DFT results

According to optB88-vdW, HfTaN [Pm] (Pm order with 42% unlike pairs) (remark: doubtful: it includes the strain energy of another functional's geometry) has an energy relative to the Pm order with 50% unlike pairs of 2.846 meV/atom. According to MACE-MPA-0 (machine-learned potential), AlInSb2 [R3m] ((0001) biaxial strain, ε = -0.75%) has an energy relative to the unstrained cell of 1.044 meV/atom and a mean in-plane stress, positive in tension of -0.688 GPa. At the rSCAN level, HfZrSrBaO6 [Pmmm] shows a calculated band gap of 3.95 eV. According to PBEsol, Al2YN3 [Cmc2_1] (under uniaxial strain of +2% in the [010] direction) has a volume of 12.5 Å³/atom. At the PBEsol level, Sn3N4 [I-43d] shows a Poisson's ratio (Hill average) of 0.277 and a Vickers hardness (empirical estimate) of 6.052 GPa. As measured, Sn3N4 (γ, spinel, Fd-3m) has a Vickers hardness of 11 GPa. According to PBE+U, Mn4Cs2O9 [I-42d] has a volume of 17.4 Å³/atom. At the PBEsol level, GeSiO4 [Cmmm] shows an electron effective mass of 0.34 m_e. At the PET-OMAD-S+D3(BJ) (machine-learned potential) level, YAgCs2Cl6 [Fm-3m] shows a volume of 28.4 Å³/atom. At the LDA level, WAsBr [P-6m2] shows a calculated band gap of 0.00 eV. At the SevenNet-0 (machine-learned potential) level, AlGaMn4B4 [C2/m] shows a volume of 9.3 Å³/atom. At the PBE+D4 level, In3AlGa2P6 [P31m] shows a hole mass (harmonic mean over directions) of 0.245 m_e. According to LDA, VAl [P-6m2] ((0001) biaxial strain, ε = +0.75%) has a volume of 13.8 Å³/atom. According to mBJ, CuNaH2S2 [Pccm] ((010) biaxial strain, ε = +0.5%) has a calculated smallest direct gap of 2.758 eV. At the r2SCAN level, AlNbTiC [P6_3mc] shows a volume of 14.2 Å³/atom. At the LDA level, Al4Ga2N3Sb3 [P3m1] (remark: doubtful: it includes the strain energy of another functional's geometry) shows a formation energy of -0.49 eV/atom. According to PBEsol, SrTi2B2O7 [R32] (+1.5% uniaxial strain along [11-20]) has a lattice constant a of 5.094 Å, a lattice constant c of 24.83 Å, a density of 2.800 g/cm³, a mean distance to the nearest neighbour of 1.585 Å, a shortest distance from Ti to its first shell of neighbours of 1.811 Å and a longest distance from Ti to its first shell of neighbours of 1.951 Å. At the SevenNet-l3i5 (machine-learned potential) level, TiSi2O6 [C222] shows a volume of 16.0 Å³/atom. According to MACE-MPA-0 (machine-learned potential), HgZn7S8 [P3m1] has a volume of 21.0 Å³/atom. According to r2SCAN, Au [Fm-3m] has a bulk modulus of 156 GPa. Measurements on it find a bulk modulus of 166 GPa (approximate). At the r2SCAN level, AlIn3Sb4 [P-43m] (remark: without LO-TO splitting) shows a highest zone-center phonon of 291 cm-1. According to r2SCAN+D3(BJ), Sn2GeSe6 [P-31m] (-1.2% biaxial strain in the (0001) plane) has a lattice constant a of 6.420 Å, a lattice constant c of 6.274 Å, a density of 5.813 g/cm³, a mean distance to the nearest neighbour of 2.595 Å, a shortest distance from Sn to its first shell of neighbours of 2.688 Å and a longest distance from Sn to its first shell of neighbours of 2.688 Å. According to RPBE, ZnO [F-43m] ((111) biaxial strain, ε = +1%) has a lowest optical phonon at the zone centre (negative if imaginary) of 332.2 cm⁻¹. At the PBEsol level, AlYO3 [R-3c] shows a mean electronic relative permittivity of 4.278, a long-wavelength refractive index (mean over directions) of 2.068 and a birefringence (extraordinary less ordinary index) of -0.046. In the lab, AlYO3 (Pnma) shows a refractive index of 1.938 (at 589 nm) and a size of the birefringence of 0.017 (single crystal, at 589 nm). In the lab, AlYO3 (orthorhombic distorted perovskite (Pbnm), Pnma) shows an electronic permittivity of 3.7 (single crystal, along c, 300 K, spectroscopic ellipsometry). According to GW (G₀W₀@PBE), GaInN2 [P3m1] has a calculated band gap of 0.55 eV. In experiments on In0.5Ga0.5N (alloy, wurtzite, P63mc), the band gap is 1.75 eV (film, 295 K, optical absorption). According to PBEsol, ZnMgTl2H6 [Fm-3m] has a density of 7.057 g/cm³, a mean distance to the nearest neighbour of 2.051 Å, a lattice constant a of 7.802 Å and a mean distance from the Tl site to its 12 nearest neighbours of 2.760 Å. At the HSE03 level, a sheet of PbHgSe2 (+1.5% biaxial strain in its plane) shows a calculated band gap of 0.65 eV. According to PBE, Al5N2PAs2 [R3m] has a calculated band gap of 0.00 eV. According to LDA, NbSeTe [P-6m2] (ordered, space group P-6m2, 30% unlike pairs) (remark: doubtful) has a density of states within about 0.4 eV of the Fermi level of 0.819 states/eV per atom. According to HSE06, In3YN4 [Pm-3m] (remark: doubtful: the step to a band edge, which was taken from another method's bands, may not hold here) has a calculated band gap of 0.38 eV. According to TPSS, GeSn2N4 [Pm] has a calculated band gap of 0.38 eV. According to PET-OMat-S (machine-learned potential), ScInN2 [Amm2] has a formation energy of -0.81 eV/atom. According to PBEsol, FeKSSe [Cc] (biaxially strained by +3.6% in the (001) plane, cell otherwise fixed) (remark: not the ground state) has a density of states within about 0.2 eV of the Fermi level of 0.478 states/eV per atom, a spin polarisation near the Fermi level of 45.61 %, a largest spin moment on one atom of 2.293 μB, an energy relative to the unstrained cell of 8.875 meV/atom and a mean in-plane stress, positive in tension of 1.446 GPa.